First-principles data

Crystal	Symmetry	System	Method	Volume [A^3/atom]	experimental value
cubic OsTcCr₆	Pm3̄, no. 200	-	r2SCAN	13	-
orthorhombic GaCr₆MgLiC₃	Ama2, no. 40	-	r2SCAN	12	-
orthorhombic SrI₂	Pnnm, no. 58	-	r2SCAN	48	SrI2 (Pbca): volume = 41.45 Å³/atom (diffraction)
monoclinic AgGeF₃	P2₁/c, no. 14	-	r2SCAN	16	-
tetragonal AgNa₂SiO₄	P4/nmm, no. 129	-	HSE06	14	-
trigonal Sn₂C	P3̄m1, no. 164	-	r2SCAN	29	-
monoclinic MgSc₂GeP₄	P2₁/m, no. 11	-	r2SCAN+rVV10	19	-
monoclinic Ga₂ZnGeN₄	Pc, no. 7	-	r2SCAN	11	-
trigonal Si₂O₃I₂	P321, no. 150	-	r2SCAN+rVV10	27	-
orthorhombic Au₄SrS₃	Pnma, no. 62	-	r2SCAN	23	-
monoclinic SnZrSiO₆	Cm, no. 8	-	r2SCAN+rVV10	12	-
ScZrTaN4	P4122	no spin	r2SCAN	13	-
Au2IrO3	C2/m	-	r2SCAN	14	-
triclinic GaLaSiO₅	P1̄, no. 2	spin-restricted	r2SCAN	12	-
Sr4CuO5	Immm	-	r2SCAN	16	-
tetragonal Ru₂TiO₇	P4₂/mmc, no. 131	-	r2SCAN+rVV10	12	-
monoclinic ZnAg₄S₃	P2₁, no. 4	-	r2SCAN+rVV10	19	-
orthorhombic ThCrO₅	Pbcn, no. 60	spin-restricted	r2SCAN+rVV10	16	-
tetragonal ZrBaO₃	I4/mcm, no. 140	-	r2SCAN	15	ZrBaO3 (Pm-3m): volume = 14.73 Å³/atom (diffraction)
YSn2S3Cl	Cm	-	r2SCAN+rVV10	27	-
tetragonal PtNiFe₂	P4/mmm, no. 123	-	r2SCAN	13	-
BiGeTe	P-3m1	-	vdW-DF3-opt2	31	-
tetragonal ReSr₂O₄	I4/m, no. 87	-	HSE06	17	-
orthorhombic TiGeO₄	Cmmm, no. 65	-	r2SCAN+U	10	-